With GGA-PBE, we obtain for rutile rhenium dioxide a V/N of 10.9 Å³/atom. As measured, ReO2 (Pbcn) has a volume of 10.41 Å³/atom (diffraction).
With r²SCAN, we obtain for lithium tetrafluoroaurate in C2/c, monoclinic a V/N of 12.4 Å³/atom. Experiment gives it a volume of 12.22 Å³/atom (diffraction).
Calculations on CaGeHSc in P-6m2, hexagonal with GGA-PBE yield a V/N of 19.5 Å³/atom.
With GGA-PBE, we obtain for BiCs$_3$PdSn$_3$ in P2$_1$/m, monoclinic a V/N of 44.5 Å³/atom.